Calculated properties

| Formula | Space group | System | Theory | Remark | Result | observed |
|---|---|---|---|---|---|---|
| BaO | P63mc | - | r2SCAN+D3(BJ)-ATM | - | total (electronic + ionic) dielectric constant 15.1 | BaO (rocksalt, Fm-3m): static permittivity 34 |
| FrNbN<sub>2</sub> | Fd-3m | - | r²SCAN | - | a-axis lattice constant 8.924 Å; volumetric mass density 6.429 g/cc; mean nearest-neighbour distance 2.374 Å | - |
| 1T-palladium diselenide | - | external pressure of 1 GPa | HSE06+D3(BJ) | - | computed electronic band gap 0.00 eV | PdSe2 (layered pentagonal, Pbca) at ambient pressure: band gap 0.49 eV (300 K, photoconductor spectral response) |
| Fr2LuAgBr6 | Fm-3m | -1.5% uniaxial strain along [110] | PET-MAD-S 1.6 (machine-learned potential) | - | average volume per atom 35.0 Å3/atom | - |
| Mg<sub>3</sub>Cu<sub>2</sub>In | P4/mmm | (001) plane strained biaxially by +1.5% | r²SCAN | doubtful: the k-mesh, or the interpolation on it, may be too coarse | strain energy E<sub>s</sub> 2.020 meV/atom; avg. in-plane stress (+ = tension) 0.086 GPa | - |
| AlNbO<sub>4</sub> (aluminium niobate) | P2<sub>1</sub>/c | - | r²SCAN | - | directionally averaged hole effective mass (harmonic mean) 2.947 m₀ | - |
| RbLiCd<sub>3</sub>O<sub>4</sub> | Cm | - | r²SCAN | - | average volume per atom 15.5 Å3/atom | - |
| Er<sub>2</sub>SbO<sub>2</sub> | I4/mmm | - | PBEsol | - | volumetric mass density 8.520 g/cc; mean nearest-neighbour distance 2.446 Å; a-axis lattice constant 3.753 Å; lattice parameter c 13.52 Å; average nearest-neighbor distance at the 4-coordinate Er site 2.187 Å | a = 3.815 Å (single crystal, 293 K, single-crystal X-ray diffraction) |
| ordered Cd<sub>0.5</sub>Hg<sub>0.5</sub>S<sub>0.5</sub>Se<sub>0.5</sub> | P3m1 | - | HISS | - | average volume per atom 26.9 Å3/atom | - |
| LiYOS | P4/nmm | - | PET-MAD-S 1.6+D3(BJ) (machine-learned potential) | - | minimum optical phonon frequency ω<sub>min</sub> at the Γ point (imaginary modes negative) 70.75 1/cm; orientation-averaged phonon thermal conductivity at 300 K 11.51 W/mK; lattice thermal conductivity κ<sub>⊥</sub> (normal to c) at 300 K 14.80 W/mK; phonon thermal conductivity along the c-axis at 300 K 4.928 W/mK; lattice thermal conductivity (κ<sub>xx</sub> + κ<sub>yy</sub> + κ<sub>zz</sub>)/3 at 300 K with one isotope per element 11.83 W/mK | - |
| Y<sub>3</sub>LiAl<sub>3</sub>Ge<sub>2</sub> | P-62m | - | PBEsol | - | minimum optical phonon frequency ω<sub>min</sub> at the Γ point (imaginary modes negative) 129.9 1/cm; ρ<sub>ab</sub> (phonon-limited, 300 K) 31.96 micro-ohm cm; ρ<sub>ph</sub>(300 K) along c 38.35 micro-ohm cm; λ 0.323; electron mean free path at 300 K 7.138 nm | - |
| Sr<sub>3</sub>VPO<sub>8</sub> | R3m | external pressure of 10 GPa | PET-OMAD-S (machine-learned potential) | without LO-TO splitting | top zone-centre optical mode 1034 1/cm | - |
| WZ indium(III) phosphide | - | uniaxially strained by +0.5% along [1-100] | GFN1-xTB (tight binding) | - | average volume per atom 26.8 Å3/atom | unstrained InP (F-43m): volume 25.27 Å³/atom (diffraction) |
| SrPbCu<sub>2</sub>O<sub>2</sub>Te<sub>2</sub> | P3m1 | - | PBEsol+DMFT | - | largest paramagnetic-state d-shell local moment at long times 0.016 μ_B; largest instantaneous d-electron local moment 0.424 μ_B; mass enhancement m*/m 1.008 | - |
| W<sub>3</sub>Zn<sub>2</sub>CdMg<sub>6</sub> | Fmmm | - | r²SCAN | - | DOS near E<sub>F</sub> (about ±0.4 eV) 0.791 states/eV per atom | - |
| LuTaSe4 | C2/c | - | PBEsol | - | average volume per atom 23.3 Å3/atom | - |
| BaAg<sub>2</sub>SnS<sub>4</sub> | I222 | - | SevenNet-0 (machine-learned potential) | without LO-TO splitting | top zone-centre optical mode 300 1/cm | - |
| K<sub>3</sub>Sc<sub>3</sub>Se<sub>2</sub>STe<sub>3</sub> | Cm | uniaxially strained by +0.8% along [100] | r²SCAN | - | average volume per atom 28.7 Å3/atom | - |
| GaAsO<sub>4</sub> (gallium orthoarsenate) | F-43m | - | PBEsol | - | computed E<sub>g</sub>^dir 2.770 eV | - |
| ordered Al<sub>0.25</sub>In<sub>0.75</sub>P<sub>0.75</sub>Sb<sub>0.25</sub> | Pm | uniaxially strained by -2.4% along [100] | PET-MAD-S 1.6 (machine-learned potential) | - | strain energy E<sub>s</sub> 2.459 meV/atom; applied uniaxial stress (σ > 0 for tension) -1.218 GPa | - |
| CdY2SiO6 | R-3 | - | SevenNet-l3i5 (machine-learned potential) | - | elastic tensor component C<sub>44</sub> 36.14 GPa; Poisson's ratio ν<sub>H</sub> in the Hill approximation 0.334; isotropic aggregate V<sub>P</sub> 5.839 km s⁻¹; aggregate shear-wave velocity V<sub>S</sub> 2.913 km s⁻¹; Debye temperature from elastic constants 423.1 K | - |
| Mn<sub>3</sub>FeNi<sub>2</sub> | P4/mmm | - | SevenNet-l3i5 (machine-learned potential) | doubtful: it relaxed to a cell whose proportions differ from the given one's by over 8% | K<sub>0</sub> 268 GPa | - |
| Au2InAlS2Se2 | C2 | - | r2SCANh | - | computed E<sub>g</sub>^dir 2.790 eV | - |
| ZnVF<sub>6</sub> | R-3m | - | WC | - | total magnetic moment per atom 0.12 Bohr magnetons per atom | - |
| Co<sub>4</sub>ZrTaSi<sub>4</sub> | Cmmm | biaxially strained by +1.6% in the (001) plane, cell otherwise fixed | MS-B86bl | - | DOS near E<sub>F</sub> (about ±0.2 eV) 0.421 states/eV per atom; strain energy E<sub>s</sub> 10.21 meV/atom; avg. in-plane stress (+ = tension) 7.772 GPa | - |
| CdRh2O4 | Fd-3m | - | HSE06 | - | computed E<sub>g</sub>^dir 2.763 eV | - |
| AgAlSe2 | P42/m | - | DSH | - | computed E<sub>g</sub>^dir 4.570 eV | AgAlSe2 (I-42d): band gap 2.7 eV (powder, diffuse reflectance) |
| Sn | P-62m | - | mBEEF | - | DOS near E<sub>F</sub> (about ±0.2 eV) 0.550 states/eV per atom | - |
| SrAgZn | Imm2 | - | PBEsol | - | resistivity ρ at 300 K 22.6 micro-ohm cm | - |
| Mn8C3N | C2/m | - | PBEsol | - | DOS near E<sub>F</sub> (about ±0.4 eV) 1.061 states/eV per atom; degree of spin polarisation around E<sub>F</sub> 28.35 %; shear modulus (VRH average) 114.7 GPa; modulus of elasticity (Hill average) 289.4 GPa; highest Γ-point phonon frequency of the simulation cell 734.0 1/cm; maximum spin magnetic moment on a single atom 1.606 μ_B | - |
| KMg<sub>4</sub>SbBi<sub>2</sub> | P4/mmm | [001] axis strained by +2.4%, remaining dimensions unchanged | WC | - | minimum optical phonon frequency ω<sub>min</sub> at the Γ point (imaginary modes negative) 42.94 1/cm | - |
| TiW<sub>2</sub>Ir | P4<sub>2</sub>/mmc | at the lattice parameters of TiV<sub>2</sub>Ir | LDA | - | DOS near E<sub>F</sub> (about ±0.2 eV) 0.813 states/eV per atom | - |